DFT results

crystal  symmetry  case  measured  functional  remark  formation energy from the elements [eV per atom]
ZrTa5C6  P-3m1  -  -  GGA-PBE  -  -0.7
PbGeSi2O8  P3  -  -  WC  doubtful: it includes the strain energy of another functional's geometry  -1.9
InSbSeTe2  R3m  -  -  LDA  -  -0.2
HfN  P6_3/mmc  starting from the NiAs-type structure  HfN (Fm-3m): formation enthalpy -374 kJ/mol, or -1.938 eV/atom (298 K)  RPBE  doubtful: it includes the strain energy of another functional's geometry  -1.4
Cu2FeOF5  P31  -  -  PBE+U  -  -1.9
NaLi2F3  I4/mmm  -  -  GGA-PBE  -  -2.8
ordered PbTe0.75S0.25  Cmmm  -  -  GGA-PBE  -  -0.2
ordered Sn0.375Ge0.625  Pm  -  -  GGA-PBE  doubtful: it includes the strain energy of another functional's geometry  0.1
ordered Hf0.75Zr0.25N  Pm-3m  -  -  LDA  doubtful: it includes the strain energy of another functional's geometry  -2.4
Ca2BiTaO6  P4/mmm  -  -  r²SCAN  -  -2.3
rutile VO2  P42/mnm  -  formation enthalpy -713 kJ/mol (tetragonal)  PW91  doubtful: it includes the strain energy of another functional's geometry  -2.5
PTaO4  Cmmm  -  -  LDA  -  -2.5
Zn3Al2SnO8  Cm  -  -  r2SCAN+D3(BJ)  doubtful: it includes the strain energy of another functional's geometry  -2.3
PbVO4  I4_1/amd  -  -  revPBE  doubtful: it includes the strain energy of another functional's geometry  -1.5
Y2Co8GaAl  Cmmm  -  -  GGA-PBEsol  -  -0.2
AlB2N3  Fmm2  -  -  LDA  -  -1.3